Computed values

## Rh3AsP in I212121
HSE06 hybrid DFT results
N(E) within ~0.2 eV of EF: 0.335 states/eV per atom

## CsAlS2 in Ama2
GGA-PBEsol results
mean atomic volume: 33.4 Å³ per atom

## rubidium orthoarsenate in P63
SevenNet-0 (machine-learned potential) results
mean atomic volume: 26.9 Å³ per atom

## CuZnAs in P63mc
r2SCAN meta-GGA results
length of lattice vector a: 4.145 Å
lattice parameter c: 7.151 Å
theoretical density: 6.364 g/cm3
nearest-neighbor distance averaged over all atoms: 2.417 Å
shortest bond length from As to its first coordination sphere: 2.411 Å
maximum distance from As to its first-shell neighbors: 2.653 Å

## Cu2In4SbPTe4 in C222
GGA-PBEsol results
enthalpy of formation: -0.18 eV/atom

## NbIrCo in P63/mmc, ε_[11-20] = +1.2%, uniaxial
PET-OMat-S (machine-learned potential) results
remark: without LO-TO splitting
highest optical phonon frequency at Γ: 230 cm^-1

## 2H-gallium(III) arsenide
RPA@r2SCAN results
ΔE relative to the ZB phase: 9.04 meV atom⁻¹

## Ca3At4I2 in P-1
rVV10 results
enthalpy of formation: -1.72 eV/atom

## Al2Si2O7 in C2/m
GGA-PBEsol results
lowest Γ-point phonon frequency excluding acoustic modes (imaginary reported as negative): 41.62 cm^-1
one-third of the trace of the high-frequency dielectric tensor: 3.073
mean long-wavelength refractive index: 1.753
experimental value: Al2Si2O7 (high-pressure phase): refractive index 1.757 (at 589 nm, mean index, synthesised above about 100 kbar, possible OH content)

## InGa3N3As in Cm
HSE06 hybrid DFT results
calculated electronic band gap: 0.00 eV

## SrNiCl6 in R-3m
PET-MAD-S 1.6 (machine-learned potential) results
stiffness matrix element C44: 25.77 GPa
Poisson's ratio (Voigt–Reuss–Hill average): 0.290
polycrystalline longitudinal sound velocity: 3.239 km s⁻¹
aggregate shear-wave velocity VS: 1.761 km s⁻¹
Debye temperature from elastic wave velocities: 202.2 K

## ZnLaRu2Ge2 in P4mm
r2SCAN meta-GGA results
theoretical density: 7.876 g/cm3
nearest-neighbor distance averaged over all atoms: 2.581 Å
length of lattice vector a: 4.281 Å
lattice parameter c: 6.346 Å
average nearest-neighbor distance at the 10-coordinate Zn site: 2.972 Å

## V4I3Br5 in Cm
rVV10 results
remark: not the ground state
net magnetic moment μ: 1.00 μB per atom

## ordered In0.25Al0.75P in Amm2
GGA-PBEsol results
lowest Γ-point phonon frequency excluding acoustic modes (imaginary reported as negative): 65.35 cm^-1
direction-averaged lattice contribution to the thermal conductivity at 300 K: 31.27 W/mK
κl,avg (300 K, no isotope scattering): 31.34 W/mK

## kesterite CZGSe
GGA-PBEsol results
stiffness matrix element C44: 40.31 GPa
Poisson's ratio (Voigt–Reuss–Hill average): 0.315
polycrystalline longitudinal sound velocity: 4.398 km s⁻¹
aggregate shear-wave velocity VS: 2.286 km s⁻¹
Debye temperature from elastic wave velocities: 274.4 K
experimental value: Cu2ZnGeSe4 (I-42m): Debye temperature 260 K (polycrystal, from elastic constants, from ultrasonic pulse-echo speeds of sound)

## ordered Au2Sn0.5Si0.5S3 in Cm
r2SCAN meta-GGA results
me*: 0.74 m_e